V2MnCo (P4/mmm)
functional: DFT (PBEsol)
volume per atom: 11 Å³/atom

InGaO3 (R-3)
functional: PBEsol+D3(BJ)
volume per atom: 11 Å³/atom
measured: InGaO3 (P63/mmc): volume = 11.42 Å³/atom (diffraction)

ordered GaP0.25As0.75 (Pm), 0.5 GPa
functional: PBEsol+D3
volume per atom: 22 Å³/atom

RbIn3Se2 (P6/mmm)
functional: DFT (r2SCAN)
volume per atom: 29 Å³/atom